Calculated properties

tetragonal MnInAlSe4 (No. 82) by r2SCAN+rVV10 => cell volume per atom 26 Å^3/atom
monoclinic NaRuIrO6 (No. 11) by r2SCAN => cell volume per atom 11 Å^3/atom
tetragonal BaNiO2 (No. 122) by r2SCAN+U => cell volume per atom 15 Å^3/atom; vs measured: BaNiO2 (Cmcm): volume 15.58 Å³/atom (diffraction)
trigonal Na2La2Fe2Cl3 (No. 164) by PBE => cell volume per atom 23 Å^3/atom
triclinic La6PdI10 (No. 2), non-spin-polarized by r2SCAN+rVV10 => cell volume per atom 42 Å^3/atom
rhombohedral Fe3O3(AsO4) (No. 160) by r2SCAN+U => cell volume per atom 12 Å^3/atom
orthorhombic silver indium sulfide by r2SCAN => cell volume per atom 25 Å^3/atom; vs measured: volume 24.22 Å³/atom (diffraction)
Cs2NiAuO4 (C2/m) by r2SCAN+U => cell volume per atom 23 Å^3/atom